Simulation summary

formula	symmetry	system	functional	remark	result	experiment
AlB2N3	Cm	-2.4% biaxial strain in the (001) plane	MS2	-	theoretical band gap 3.47 eV	-
aluminum nitride (AlN)	P6̄m2	-	rev-vdW-DF2	without LO-TO splitting	highest zone-center phonon frequency 847 cm-1	AlN (F-43m): highest zone-centre phonon 646 cm⁻¹ (film, infrared spectroscopic ellipsometry)
scandium nickel phosphide ScNiP	Pnma	-	PBE	-	density 5.302 g/cm³; mean distance to the nearest neighbour 2.445 Å; lattice constant a 6.347 Å; lattice constant b 3.743 Å; lattice constant c 7.100 Å; mean distance from the Sc site to its 13 nearest neighbours 2.857 Å	-
Mn-Fe-Ni compound MnFeNi₂	Cmmm	+1.2% biaxial strain in the (100) plane	PET-OMat-S (machine-learned potential)	-	energy relative to the unstrained cell 2.870 meV/atom; mean in-plane stress, positive in tension 3.266 GPa	-
hafnium zirconium selenide Hf₂ZrSe₆	-	isolated sheet	PBE	-	ionization energy 5.45 eV	-
TaGe₂Sb	R3m	-	PBE	-	formation energy 0.25 eV/atom	-
GeSiO₄	P6̄m2	on the lattice of HfSiO4	r2SCAN	-	theoretical band gap 2.07 eV	-
hafnium zirconium chromium nitride Hf₂ZrCr₂N₅	R3m	+0.5% biaxial strain in the (0001) plane	PBEsol	-	strain normal to the (0001) plane -0.418 %	-
indium gallium phosphide InGaP₂	P3m1	-0.8% biaxial strain in the (0001) plane	PBE	-	lowest optical phonon at the zone centre (negative if imaginary) 61.81 cm⁻¹	-
Y-Ni compound YNi	Pm3̄m	-	PBE	-	volume 19.4 Å³/atom	YNi (Pnma): volume 20.34 Å³/atom (diffraction)
Cd₂SeTe	R3m	-	PBEsol	-	volume 31.2 Å³/atom	-
Ag-Cu-Ni-Sn compound AgCu₃Ni₂Sn₂	Amm2	+1.5% biaxial strain in the (010) plane	PBE	-	theoretical band gap 0.00 eV	-